First-principles data

compound; space group; system; measured; method; remark; result
Ir₂GeSi; P2₁, #4; -; -; DFT (PBE); without LO-TO splitting; maximum zone-center phonon frequency (no LO-TO splitting) 306 cm^-1
Li₂H₂SeO₅; P2₁, #4; -; volume 11.30 Å³/atom (293 K, diffraction); r²SCAN+D4; -; V/N 10.9 Å³ per atom
AlGaMgO4; R3m; Ge substituting for Al, 1 in 4; -; r²SCAN+rVV10; doubtful: the moment doesn't fit the electron count, so bands are partly filled on this k-mesh; "total magnetization of the cell 0.875 μB; largest single-site spin moment (m_max) 0.270 μB"
BaFeNiAl₉; P-6m2, #187; neutral Niᵢ center, relative to the pure elements, supercell of 24 atoms; -; DFT (PBEsol); -; E_form 0.35 eV
ZrTiInN; P-6m2; -; -; SevenNet-0 (machine-learned potential); -; C44 44.35 GPa
rock-salt hafnium carbide; -; neutral V_Hf center, 32-atom simulation cell, C-rich chemical potentials; -; r2SCAN meta-GGA; doubtful: it includes the strain energy of another functional's geometry; E_form 7.22 eV
rhombohedral bismuth selenide; -; 2D sheet, 3-layer; -; DFT-LDA; -; average electron effective mass 0.09 m₀
(11-20) RhCu surface; P-6m2, #187; 4.0 Å thick layer; -; SevenNet-0 (machine-learned potential); -; surface energy per unit area 1.74 J/m^2
SnPtS₂Se₂; Pm, #6; -; -; PBE+D3(BJ); -; V/N 21.3 Å³ per atom
Zr3C2N; P6322; -; -; DFT (PBEsol); -; heat of formation -1.12 eV per atom
(110) sodium carbide surface; I4₁/acd, #142; 7.1 Å thick layer; -; AM05; doubtful: it includes the strain energy of another functional's geometry; surface energy per unit area 0.47 J/m^2
Ti4CN3; C2/m; -; -; SevenNet-0 (machine-learned potential); -; "VRH shear modulus G 153.8 GPa; modulus of elasticity (Hill average) 389.8 GPa; VRH Poisson's ratio 0.268; polycrystalline longitudinal elastic wave velocity vl 9.617 km s⁻¹; speed of sound (shear waves, polycrystal) 5.417 km s⁻¹; Debye temperature from elastic constants 840.6 K"